Calculated properties

[hybrid DFT (HSE06)] PrAlO₃ (No. 167): maximum spin magnetic moment on a single atom = 1.918 μB
[DFT (LDA)] KIrF₆ (No. 166): maximum spin magnetic moment on a single atom = 1.164 μB
[DFT (r2SCAN)] K₂OsBr₆ (No. 12), (001) facet, d_slab = 11.9 Å: maximum spin magnetic moment on a single atom = 1.395 μB
[DFT-PBEsol] MnSb2O6 (P-31m): maximum spin magnetic moment on a single atom = 4.354 μB [observed: MnSb2O6 (P321): ordered moment = 4.12 μB (for Mn, 6 K, neutron powder diffraction)]
[DFT (r2SCAN)] PbCo₂F₆ (No. 162): maximum spin magnetic moment on a single atom = 2.681 μB
[r²SCAN+rVV10] NiV₂O₆ (No. 38): maximum spin magnetic moment on a single atom = 1.636 μB
[hybrid DFT (HSE06)] Cs₄RuO₄ (No. 12), (010) facet, d_slab = 13.2 Å: maximum spin magnetic moment on a single atom = 1.135 μB
[DFT (r2SCAN)] Sr₃Mn₂FeO₉ (No. 156): maximum spin magnetic moment on a single atom = 3.196 μB
[r²SCAN+rVV10] FeGeO₃ clinopyroxene, (001) facet, d_slab = 10.0 Å: maximum spin magnetic moment on a single atom = 3.541 μB
[hybrid DFT (HSE06)] La₂FeZnO₆ (No. 148) (remark: doubtful: the run may have ended in a false, metastable or unconverged electronic or spin state): maximum spin magnetic moment on a single atom = 2.114 μB
[DFT (LDA)] HMnCl₃, 2D sheet: maximum spin magnetic moment on a single atom = 4.786 μB
[TM] Cs2Mn3Se4 (Ibam) (remark: not the ground state): maximum spin magnetic moment on a single atom = 4.359 μB
[DFT-PBEsol] InNiF6 (R-3), (10-10) surface, 4.4 Å film: maximum spin magnetic moment on a single atom = 1.968 μB
[DFT (r2SCAN)] Mn₂TiS₄ (No. 8), (010) facet, d_slab = 4.8 Å: maximum spin magnetic moment on a single atom = 4.300 μB
[CAM-B3LYP] KNbO3 (P4mm), Ru substituting for Nb, 1 in 8 (remark: doubtful: differences from other cells or methods may come from unequal k-meshes, smearings or other settings): maximum spin magnetic moment on a single atom = 1.685 μB
[hybrid DFT (HSE06)] LiMnF₄ (No. 14), (110) facet, d_slab = 8.5 Å: maximum spin magnetic moment on a single atom = 3.465 μB
[HSE03] NaMoF₆ (No. 225), (001) facet, d_slab = 12.6 Å: maximum spin magnetic moment on a single atom = 0.622 μB
[DFT-PBEsol] SnAl₄O₇ (No. 31), Bi-on-Sn substitution, site fraction 1/4 (remark: doubtful: two programs disagree under PBEsol): maximum spin magnetic moment on a single atom = 0.172 μB
[DFT (r2SCAN)] MgCeNi₄ (No. 216) (remark: doubtful: the moment doesn't fit the electron count, so bands are partly filled on this k-mesh): maximum spin magnetic moment on a single atom = 0.125 μB
[hybrid DFT (HSE06)] 6H-BaFeO3 (P63/mmc): maximum spin magnetic moment on a single atom = 4.094 μB
[DFT (r2SCAN)] Rb₂MoWBr₁₂ (No. 166): maximum spin magnetic moment on a single atom = 1.245 μB
[TM] GdTlS₂ (No. 166): maximum spin magnetic moment on a single atom = 6.754 μB
[HISS] Ba₆Os₂N₆O (No. 148): maximum spin magnetic moment on a single atom = 0.615 μB
[DFT-PBEsol] Ga12Al2CN13 (C2) (remark: doubtful): maximum spin magnetic moment on a single atom = 0.157 μB
[hybrid DFT (HSE06)] Ba4TiRu3O12 (R-3m): maximum spin magnetic moment on a single atom = 1.263 μB
[DFT (r2SCAN)] KGdS₂ (No. 166), (11-20) facet, d_slab = 4.0 Å: maximum spin magnetic moment on a single atom = 6.791 μB
[DFT-PBEsol] ScZnVO₄ (No. 74), neutral Sc monovacancy, 28-atom simulation cell (remark: doubtful: differences from other cells or methods may come from unequal k-meshes, smearings or other settings): maximum spin magnetic moment on a single atom = 0.945 μB
[HSE12s] RbCrVCl6 (P312), (11-20) surface, 12.4 Å film (remark: doubtful: the result may owe much to the strain of another method's geometry): maximum spin magnetic moment on a single atom = 3.492 μB
[PBEsol+U] HfVF₆ (No. 225): maximum spin magnetic moment on a single atom = 2.413 μB
[DFT-PBEsol] Na₁₀SrSn₁₂ (No. 217), neutral Na antisite on the Sn site, 46-atom simulation cell (remark: doubtful: the result may have an error that comes from the set-up or the analysis): maximum spin magnetic moment on a single atom = 0.082 μB
[DFT (r2SCAN)] trirutile-type MgTa₂O₆, Mo-on-Mg substitution, site fraction 1/4 (remark: doubtful: two programs disagree under PBEsol): maximum spin magnetic moment on a single atom = 1.372 μB
[hybrid DFT (HSE06)] NiTi₂O₅ (No. 63): maximum spin magnetic moment on a single atom = 1.732 μB